First-principles data

compound	space group	case	experimental value	theory	remark	result
BaSrFeH6	F-43m	-	-	GGA-PBE	-	effective mass of electrons 1.42 m_e
CoIrGeSi	P21	(001) in-plane biaxial strain of +1.5%	-	GGA-PBE	-	cell volume per atom 13 Å^3/atom
ordered MoSe0.5Te1.5	P-6m2	(0001) in-plane biaxial strain of -3%, no out-of-plane cell relaxation	-	rev-vdW-DF2	-	mean nearest-neighbor separation 2.652 Å; smallest first-neighbour distance of molybdenum 2.544 Å; longest center-to-vertex distance in the Mo coordination polyhedron 2.712 Å
MgCuAsCl	I-4m2	-	-	PET-MAD-S 1.6 (machine-learned potential)	-	cell volume per atom 19 Å^3/atom
nickel phosphorus trisulfide	C2/m	-1% uniaxial strain parallel to [100]	-	PBE+D3(BJ)	-	longest center-to-vertex distance in the S coordination polyhedron 2.037 Å; mean lateral strain ε_lat 0.209 %
ZnK6S4	P63mc	-	-	r²SCAN	-	formation enthalpy -1.3 eV atom⁻¹
In3TlAs4	P3m1	-	-	SevenNet-0 (machine-learned potential)	-	modulus of rigidity (Hill average) 14.50 GPa; E_Hill 39.03 GPa; elastic tensor component C11 61.67 GPa; elastic tensor component C12 33.24 GPa; elastic tensor component C13 31.01 GPa; elastic tensor component C33 65.74 GPa
rock-salt cadmium sulphide	Fm-3m	-	-	r²SCAN	doubtful: it includes the strain energy of another functional's geometry	total energy per atom referenced to the wurtzite (B4) structure 86.47 meV per atom
ZnCuS2	P-4m2	-	-	r²SCAN	-	cell volume per atom 18 Å^3/atom
Ru5Nb3WTi	Pm	-	-	r²SCAN	-	density of states within about 0.2 eV of the Fermi energy 0.581 states/eV per atom
Cu3Au-type Pt3Mn	-	-	saturation moment per atom 1.01 μB	r2SCAN+rVV10	-	net magnetic moment μ 1.2 Bohr magnetons per atom
calcium thiogallate	Cccm	uniaxial [100] strain of +1.5%, laterally clamped	-	GGA-PBEsol	-	mean nearest-neighbor separation 2.377 Å; smallest first-neighbour distance of calcium 2.959 Å; longest center-to-vertex distance in the Ca coordination polyhedron 3.021 Å
Ge4SnSiN8	R3m	(0001) in-plane biaxial strain of +1%	-	PW91	-	theoretical band-gap energy 1.5 eV
Sn2Si2CGe3	R3m	-1% biaxial strain in the (0001) plane	-	GGA-PBE	-	density of states within about 0.2 eV of the Fermi energy 0.104 states/eV per atom
AlRuLa2O6	P4/mmm	-	-	SevenNet-0 (machine-learned potential)	-	cell volume per atom 12 Å^3/atom
Ba2Hf2O5S	Pmm2	on the lattice of Ba2Ti2O5S	-	GGA-PBE	-	mean nearest-neighbor separation 2.202 Å; mean radius of the first coordination shell around the hafnium site 1.977 Å